Simulation summary

Compound	Symmetry	System	Theory	Remark	Result	lab value
CrPdPtRh	P4mm	biaxial ε_∥ = +1.5%, (100) plane	r2SCAN meta-GGA	-	DOS within ~0.4 eV of E_F 0.832 states/eV per atom; largest atomic spin magnetic moment 2.861 μB; strain-induced change in total energy 8.257 meV atom⁻¹; mean biaxial stress (tension positive) 6.104 GPa	-
F6FeNb	Fm-3m	at a pressure of 6 GPa	DFT (PBEsol)	-	DOS within ~0.2 eV of E_F 0.533 states/eV per atom; spin polarization around the Fermi energy -100 %; largest atomic spin magnetic moment 3.494 μB	-
HgSeSnTe	P6_3mc	at a pressure of 4.5 GPa	TASK	-	strong-absorption onset (α = 10 μm⁻¹) 1.745 eV; reflectance at 589 nm 40.16 %; real part of the complex refractive index at 589 nm 3.862; k (589 nm) 1.475; real part of the complex refractive index at 193 nm 1.899; k (193 nm) 1.686	-
CuNiPt	Imma	at a pressure of 4.5 GPa	r2SCAN meta-GGA	-	calculated bandgap 0.00 eV	-
Cl6Cs2LiSb	Fm-3m	-	MS1	-	volume 29.9 Å3/atom	-
BaO8SiV2	P-3m1	-	r2SCAN meta-GGA	-	elastic stiffness coefficient c33 100.4 GPa; elastic stiffness coefficient c44 44.72 GPa; ν (Hill average) 0.265; v_L (polycrystal) 6.330 km/s; shear sound speed (polycrystalline) 3.580 km/s; elastic-constant Debye temperature T_D 488.4 K	-
Hg3PbTe4	Pm-3m	-	SCAN	-	DOS within ~0.2 eV of E_F 0.572 states/eV per atom	-
Mg2TiPN4	Fmm2	-	HSE06 hybrid DFT	-	largest atomic spin magnetic moment 0.654 μB	-
S2Sn	-	isolated sheet	r2SCAN meta-GGA	-	cell parameter a 3.670 Å; mean NN distance 2.574 Å; distance between the outermost atomic planes 2.925 Å; smallest first-neighbour distance of sulfur 2.574 Å; longest S bond length in the first coordination shell 2.574 Å	-
Ge4PoSTe2	Fmm2	biaxial ε_∥ = +1.6%, (001) plane	HSE06 hybrid DFT	-	calculated minimum vertical band gap 0.567 eV; strain-induced change in total energy 3.322 meV atom⁻¹; mean biaxial stress (tension positive) 1.260 GPa	-
C2H12N12O4	C2/c	-	TASK	-	conduction-band effective mass 7.25 m_0	-
In2GaBNP3	P1	+2% biaxial strain in the (010) plane	HSE06 hybrid DFT	-	volume 17.9 Å3/atom	-
Ni2O4Si	Fd-3m	-	DFT (PBEsol)	-	ΔH_f -1.58 eV atom⁻¹	formation enthalpy = -1390 kJ/mol (powder, 298.15 K)
LiAg2Cl3	Cmmm	-	HSE06 hybrid DFT	-	median photon energy of the optical transitions 9.975 eV	-
TlSe-type In0.5Ga0.5Se	-	at a pressure of 2 GPa	DFT-LDA	-	volume 22.5 Å3/atom	-
SZn	P3m1	-	HSE06 hybrid DFT	-	ΔH_f -0.95 eV atom⁻¹	SZn (sphalerite, F-43m): formation enthalpy = -205.98 kJ/mol (298.15 K)
Hg3MgS4	Amm2	+3.6% shear strain between [001] and [010]	HSE06 hybrid DFT	-	mean NN distance 2.513 Å; smallest first-neighbour distance of mercury 2.550 Å; longest Hg bond length in the first coordination shell 2.573 Å	-
C11H20N2O3	P1	-	HSE06+D3(BJ)	doubtful: it includes the strain energy of another functional's geometry	ΔH_f -0.34 eV atom⁻¹	-
Fe2LaSn	P6_3/mmc	-	PBEsol+SOC	-	DOS within ~0.2 eV of E_F 0.971 states/eV per atom; largest atomic spin magnetic moment 1.845 μB; magnitude of the largest atomic orbital magnetic moment 0.053 μB	-
Zr3S2Se4	P3m1	-	rev-vdW-DF2	-	calculated bandgap 0.20 eV	-
Cu4Ga3Sn3	P3m1	-	MACE-MPA-0 (machine-learned potential)	-	incompressibility 64 GPa	-
SSeSn6Te4	Cm	-	HISS+SOC	-	calculated minimum vertical band gap 0.328 eV	-
BGaV2	P6_3/mmc	-	HSE06 hybrid DFT	-	DOS within ~0.2 eV of E_F 0.248 states/eV per atom; G_H 114.3 GPa; Young's modulus (Voigt–Reuss–Hill average) 282.3 GPa; elastic stiffness coefficient c11 312.0 GPa; elastic stiffness coefficient c12 116.9 GPa; elastic stiffness coefficient c13 109.5 GPa	-
Sc2MnCuSi4	Amm2	-1.2% biaxial strain in the (001) plane	r2SCAN meta-GGA	-	longest Si bond length in the first coordination shell 3.088 Å; (001) out-of-plane strain 0.732 %	-
LiO4ScZn2	Ama2	-	AM05	doubtful: it includes the strain energy of another functional's geometry	relative energy E_rel (reference: I-42m ordering) 15.68 meV atom⁻¹	-
Cl3OP	Pmn2_1	at a pressure of 1.5 GPa	GW (G₀W₀@HSE06)	-	strong-absorption onset (α = 10 μm⁻¹) 8.920 eV; reflectance at 589 nm 5.121 %; real part of the complex refractive index at 589 nm 1.585; k (589 nm) 0.000; real part of the complex refractive index at 193 nm 1.705; k (193 nm) 0.000	-
BaGeAs2O8	C2/m	+0.8% biaxial strain in the (001) plane	HSE12	-	calculated minimum vertical band gap 5.564 eV; median photon energy of the optical transitions 12.82 eV	-
Al4Pt2Ti	R-3m	-	r2SCAN meta-GGA	-	magnetization M 0.13 Bohr magnetons per atom	-
Cr3ScTi2	P4/mmm	biaxial ε_∥ = +1.2%, (001) plane	r2SCAN meta-GGA	doubtful	DOS within ~0.4 eV of E_F 0.752 states/eV per atom; spin polarization around the Fermi energy -47.17 %; largest atomic spin magnetic moment 3.442 μB	-
C2H6Mg	P2_1/c	at the lattice parameters of C2H6Zn	DD-RSH-CAM	-	calculated minimum vertical band gap 5.282 eV	-
C5H4F2OS2	C2/c	+1.5% biaxial (100) strain at constant perpendicular cell length	HSE06+D3	-	calculated minimum vertical band gap 4.567 eV	-
BGaN2	P-4m2	uniaxial ε_[110] = +2%, ε_⊥ = 0	SCAN	-	calculated minimum vertical band gap 3.950 eV	-